Simulation summary

[HSEsol] KTaO3 (Pm-3m): shear modulus of a randomly oriented polycrystal = 141 GPa, E_iso = 350 GPa, orientation-averaged Poisson's ratio = 0.238, C11 = 494 GPa, C12 = 86.9 GPa, C13 = 86.9 GPa; vs experimental value: shear modulus = 124 GPa, Young's modulus = 316 GPa, Poisson's ratio = 0.27, C11 = 393.6 GPa, C12 = 103 GPa (cubic, single crystal, 298 K)
[PBE0] tetragonal CsPb2Br5 (I4/mcm): computed minimum direct energy gap = 4.90 eV
[HSE06, corrected for spin-orbit coupling] wurtzite MgTe: formation energy = -1.03 eV atom⁻¹; vs experimental value: formation enthalpy = -208 kJ/mol (powder, tabulated experimental enthalpy)
[LDA] marcasite-type OsAs2: formation energy = -0.25 eV atom⁻¹
[LDA] B33 ZrPd: formation energy = -0.68 eV atom⁻¹; vs experimental value: ZrPd (Cm): formation enthalpy = -122.6 kJ/mol, or -0.6353 eV/atom (high-temperature mixing calorimetry at 1400 K)
[PBE0] beta-GaS, using the r2SCAN-rVV10 relaxed structure: computed energy gap = 3.02 eV; vs experimental value: band gap = 2.5 eV
[LDA] monoclinic WCl4 (No. 12): formation energy = -1.11 eV atom⁻¹; vs experimental value: formation enthalpy = -443 kJ/mol, or -0.918 eV/atom (298 K)
[B3LYP] rock salt CoO: computed minimum direct energy gap = 4.09 eV
[revPBE+D3] cementite (Fe3C): formation energy = 0.02 eV atom⁻¹; vs experimental value: formation enthalpy = 25.1 kJ/mol (298 K)
[HSE06+D3] zircon-type LuVO4: computed minimum direct energy gap = 4.61 eV; vs experimental value: band gap = 3.79 eV (normal-incidence reflectance maximum)
[HSE06] rhombohedral LiNO3 (No. 167): a-axis lattice constant = 4.693 angstrom, length of lattice vector c = 15.287 angstrom; vs experimental value: a = 4.68, c = 15.23 Å (G0_1 type)
[LDA] skutterudite IrSb3: longitudinal sound velocity = 4.64 km/s, transverse sound velocity v_t = 2.66 km/s, Debye temperature = 302 K; vs experimental value: longitudinal speed of sound = 4675 m/s (skutterudite, 298 K, ultrasonic), transverse speed of sound = 2717 m/s, or 2.717 km/s (skutterudite, 298 K, ultrasonic), Debye temperature = 303 K (skutterudite)
[HSE06] MoSi2-type OsAl2: computed minimum direct energy gap = 2.07 eV
[r2SCAN0] zircon-type ScPO4 (I41/amd): volume per atom = 10.3 Å^3/atom; vs experimental value: volume = 10.43 Å³/atom (diffraction)
[LAK] L12 ScAl3: bulk modulus B_0 = 98 GPa; vs experimental value: bulk modulus = 99 GPa (L1_2, 298 K)
[optB88-vdW] orthorhombic Na3VB6O13 (No. 19): computed minimum direct energy gap = 3.35 eV
[vdW-DF3-opt2] monoclinic InSb2Se4Br (No. 12): volume per atom = 27.5 Å^3/atom; vs experimental value: volume = 27.35 Å³/atom (293 K, diffraction)
[HSE06] Co2SiO4 (Pnma): a-axis lattice constant = 10.292 angstrom, cell parameter along the b axis = 6.012 angstrom, length of lattice vector c = 4.782 angstrom; vs experimental value: a = 10.284 Å (powder XRD with Si standard, on the paper's own axes)
[vdW-DF2] SrZrO3 (Pnma): a-axis lattice constant = 5.958 angstrom, cell parameter along the b axis = 8.371 angstrom, length of lattice vector c = 5.902 angstrom; vs experimental value: a = 4.088 Å (on the paper's own axes)
[r2SCAN+D4] Fe2P-type Pt2Ge (P-62m): volume per atom = 15.3 Å^3/atom
[PBE] orthorhombic TbFeO3 (No. 62): volume per atom = 11.5 Å^3/atom; vs experimental value: volume = 11.39 Å³/atom (diffraction)
[PBE0] antifluorite Na2S: volume per atom = 23.1 Å^3/atom; vs experimental value: volume = 23.39 Å³/atom (diffraction)
[r2SCAN0] B2 TiNi (Pm-3m): μ_spin(Ti) = 0.65 Bohr magnetons, μ_spin(Ni) = 1.33 Bohr magnetons
[PBE] zinc blende AlP (No. 216): C33 = 125 GPa, C44 = 60.5 GPa, C66 = 60.5 GPa